Calculated properties

* trigonal Ga4Se3S (space group #156), under +2% of biaxial strain in the (0001) plane: rVV10 calculated maximum bandgap in the neighbourhood of the Fermi energy 0.370 eV, calculated occupied-unoccupied gap 0.370 eV
* PtCuSn2, (10-10) film, about 11 Å thick: DFT (LDA) average DOS within approximately ±0.2 eV of the Fermi level 0.467 states/eV per atom
* orthorhombic Fe-Co compound Fe3Co (space group #51), (100) surface, 4.0 Å film: PET-OMat-S (machine-learned potential) surface energy γ 2.44 J/m^2
* rock-salt cesium chloride (space group #225), (110) surface, 12.2 Å film: DFT-PBEsol ionization energy 5.51 eV [measured: CsCl (Pm-3m): ionisation energy = 7.71 eV (photoelectric threshold)]
* L10 titanium aluminide, neutral V(Al) center, 32-atom cell: DFT-PBE average DOS within approximately ±0.4 eV of the Fermi level 0.935 states/eV per atom
* C (space group Fmmm), sheet, 2 layers: vdW-DF2 E_vac − EF 4.66 eV [measured: C (graphene, P63/mmc): work function = 4.34 eV (monolayer, film)]
* Nb2AlC MAX phase: DFT-r2SCAN average DOS within approximately ±0.4 eV of the Fermi level 0.339 states/eV per atom
* orthorhombic Fe-Co compound FeCo4 (space group #71), (001) surface, 6.3 Å film: PET-OMat-S (machine-learned potential) surface energy γ 2.43 J/m^2
* trigonal Pb2GeSi9C12 (space group #156): GFN1-xTB (tight binding) polycrystalline transverse sound velocity 4.806 km s⁻¹, elastic-constant Debye temperature TD 691.0 K
* LaPd2Sb2 (space group P4/nmm): PET-MAD-S 1.6 (machine-learned potential) average volume per atom 22.9 Å^3/atom
* rubidium indium telluride RbInTe2, (101)-oriented slab, about 8 Å thick, with Au for the outermost Rb: rVV10 E_vac − E_CBM 4.13 eV
* rhombohedral LiSbTe2 (space group #166), neutral Li(Sb) center, under -1% of biaxial strain in the (0001) plane (on the ordered crystal's own axes), 28-atom cell, from the pure elements: revPBE+D3(BJ) (remark: doubtful: it includes the strain energy of another functional's geometry) defect formation enthalpy ΔHf -0.50 eV